First-principles data

We ran vdW-DF2 on HgF in I4/mmm, No. 139 and found that its mean atomic volume is 21.0 Å3/atom. In experiments on HgF (I4/mmm), the volume is 18.25 Å³/atom (diffraction). When double perovskite Ba₂MgWO₆ in Fm3̄m, No. 225 is calculated with r2SCAN+D3, the highest vibrational frequency at Γ including longitudinal-transverse optical splitting is 819 cm⁻¹. When chalcostibite CuSbS₂ in Pnma, No. 62 is calculated with r2SCAN, the calculated minimum direct energy gap is 0.96 eV. Experiment gives it a smallest direct gap of 1.45 eV (powder, diffuse reflectance). When FeSb₂O₄ in P4₂/mbc, No. 135 is calculated with HSE06 (remark: the highest of several in any direction), the wavenumber of the LO mode at the zone centre is 729 cm⁻¹. We ran r2SCAN on tetragonal TlS in I4/mcm and found that its ΔEf is -0.33 eV/atom. In experiments on TlS (I4/mcm), the formation enthalpy is -52.72 kJ/mol (298 K). When 2D layered perovskite Cs₃Sb₂I₉ is calculated with PBE+D3, the ΔEf is -0.91 eV/atom. When 2H-AlN is calculated with vdW-DF-cx, the elastic tensor component C33 is 355 GPa, the elastic tensor component C44 is 111 GPa and the elastic tensor component C66 is 122 GPa. Experiment gives it a C33 of 395 GPa (hexagonal, single crystal, 298 K), a C44 of 118 GPa (hexagonal, single crystal, 298 K) and a C66 of 135 GPa (wurtzite, 300 K, from (C11-C12)/2). We ran r2SCAN, corrected for spin-orbit coupling on CoSb₃ in Im3̄, No. 204 and found that its ΔEf is -0.14 eV/atom. As measured, it has a formation enthalpy of -67 kJ/mol, or -0.174 eV/atom (skutterudite). We ran r2SCAN0 on chalcopyrite CdSiAs₂ and found that its calculated minimum direct energy gap is 2.44 eV. As measured, it has a band gap of 1.55 eV (chalcopyrite). When cubic ZnTe is calculated with r2SCAN+rVV10, the electronic contribution to the dielectric constant is 7.76. Measurements on ZnTe (F-43m) find an electronic permittivity of 7.3 (optical dielectric constant). We ran r2SCAN0 on UN in Fm3̄m, No. 225 and found that its cell length a is 4.966 angstrom. When it is measured, a = 4.884 Å (diffraction). When Cs₂Cd₃Te₄ in Ibam, No. 72 is calculated with revPBE, the ΔEf is -0.76 eV/atom.